Simulation summary

According to LC-ωPBE, monoclinic ordered Ga0.4Sc0.6N (No. 12) (remark: without LO-TO splitting) has a highest-frequency Γ mode without LO–TO splitting of 741 cm⁻¹.
At the HSE06 hybrid DFT level, Nb4V2CN (P-3m1) shows a net magnetization of 0.54 μ_B/atom.
At the DD-RSH-CAM level, BeZnTe2 (R3m) shows a theoretical VBM–CBM gap of 2.84 eV.
At the r2SCAN meta-GGA level, monoclinic As2GaIn3NSb (No. 8) shows a mean atomic volume of 24.9 A^3/atom.
At the r2SCAN meta-GGA level, L11-ordered AuCu shows a mean atomic volume of 14.9 A^3/atom. Experiment gives AuCu (P4/mmm) a volume of 14.39 Å³/atom (diffraction).
At the MACE-MPA-0 (machine-learned potential) level, trigonal As2BiLu3 (No. 164) shows an enthalpy of formation of -1.22 eV per atom.
At the HSE06 hybrid DFT level, Cd3GeI8 (R-3m) (-0.5% biaxial strain in the (0001) plane) shows a theoretical VBM–CBM gap of 2.44 eV.
At the rVV10 level, PI3 (P-1) (remark: without LO-TO splitting) shows a highest-frequency Γ mode without LO–TO splitting of 287 cm⁻¹.
According to SCAN, tetragonal ordered Sn0.25Si0.75 (No. 115) (under uniaxial strain of +1.5% in the [100] direction) has a mean atomic volume of 23.4 A^3/atom.
At the GGA-PBEsol level, half-Heusler HfIrSb (F-43m) shows an average electron effective mass of 0.21 m₀.
At the GGA-PBEsol level, tetragonal BaN2Zr (No. 129) (at a pressure of 4 GPa) (remark: doubtful) shows an ε_∞ (isotropic average) of 8.328 and an orientationally averaged refractive index in the long-wavelength limit of 2.886.
According to r2SCAN meta-GGA, rhombohedral As2Ga7P5 (No. 160) has a theoretical minimum vertical band gap of 1.504 eV.
At the GGA-PBEsol level, Y2Se2Te (Immm) shows an orientationally averaged effective hole mass (harmonic average) of 0.299 m₀, a polycrystalline shear modulus in the Voigt-Reuss-Hill approximation of 22.51 GPa, a VRH-averaged elastic modulus E of 57.11 GPa, a ν (Hill average) of 0.268 and a v_L (polycrystal) of 3.776 km s⁻¹.
According to HSE06 hybrid DFT, kesterite Cu2ZnGeS4 (I-4) (+3% biaxial strain in the (100) plane, other dimensions held) has a lowest zone-centre optic mode frequency (negative when imaginary) of 74.81 cm⁻¹.
At the OFR2 level, tetragonal BaSr2Zn (No. 99) shows a mean density of states in a window of roughly ±0.2 eV centred on E_F of 1.105 states/eV per atom.
According to GGA-PBEsol, Li2BaMg2Ga2 (R-3m) has a volumetric mass density of 3.415 g/cm3, a mean distance to the closest neighbouring atom of 2.864 Å, an a of 4.638 Å, a unit-cell parameter c of 26.56 Å and an average distance from the Ga site to its 7 nearest neighbors of 2.844 Å.